Q: What does DFT-PBEsol give for monoclinic potassium tantalum niobium oxide K$_3$TaNb$_2$O$_9$ (space group Cm, #8) (+3% biaxial strain in the (001) plane)?
A: The mean atomic volume is 13.3 Å³ per atom.

Q: What does PET-OMAD-S (machine-learned potential) give for rhombohedral ordered Hg$_{0.6}$Zn$_{0.4}$Se$_{0.4}$Te$_{0.6}$ (space group R3m, #160) (+2.4% uniaxial strain along [11-20])?
A: The strain energy is 1.870 meV per atom and the stress along the uniaxial loading direction (positive for tension) is 0.872 GPa.

Task: estimate the DFT-r2SCAN result for orthorhombic ordered PtGe$_{0.5}$Si$_{0.5}$ (space group Pmc2$_1$, #26) (+2.4% uniaxial strain along [001]).
Answer: calculated bandgap energy 0.00 eV

Task: estimate the DFT-PBE result for rhombohedral sodium niobium sulfide Na$_2$Nb$_3$S$_6$ (space group R32, #155) (+2% uniaxial strain along [0001]).
Answer: calculated bandgap energy 0.00 eV

Q: What does DFT (LDA) give for hexagonal NaNbSeS (space group P$\bar{6}$m2, #187) (-2.25% uniaxial strain along [0001], other dimensions held)?
A: The average nearest-neighbor distance ⟨d$_{NN}$⟩ is 2.569 Å, the min. Na–1NN distance is 2.720 Å and the largest Na–ligand distance in the first coordination shell is 2.804 Å.

Experiment gives AgInTe2 (I-42d) a formation enthalpy of -115 kJ/mol (at 298 K, by electromotive force measurements).
Q: What does rSCAN give for rhombohedral silver indium telluride (AgInTe$_2$) (space group R3m, #160) (remark: doubtful: it includes the strain energy of another functional's geometry)?
A: The heat of formation is -0.30 eV per atom.

When ZrSiO4 (I41/amd) is measured, the formation enthalpy is -2024 kJ/mol (298 K, NIST-JANAF thermochemical tables).
Q: What does DFT-PBEsol give for monoclinic zirconium silicate (ZrSiO$_4$) (space group P2$_1$/c, #14)?
A: The heat of formation is -3.03 eV per atom.

Task: estimate the DFT-HSE06 result for a sheet of SnTiS2Se2 (remark: doubtful: this k-mesh is coarse for a metal).
Answer: vacuum work function 6.22 eV

Task: estimate the PBEsol+D3(BJ) result for Na4SnO3 (space group Cc) (-2.4% biaxial strain in the (100) plane).
Answer: mean atomic volume 15.4 Å³ per atom

Task: estimate the DFT-r2SCAN result for trigonal Co-Pd-Ni compound Co$_3$PdNi$_2$ (space group P3m1, #156).
Answer: calculated bandgap energy 0.00 eV

Task: estimate the DFT-r2SCAN result for SrHfSb2Te2 (space group P4mm).
Answer: mean atomic volume 28.6 Å³ per atom

Q: What does r2SCAN+D3(BJ)-ATM+SOC give for rhombohedral magnesium metastannate (MgSnO$_3$) (space group R32, #155) (at 5 GPa)?
A: The mean atomic volume is 10.9 Å³ per atom.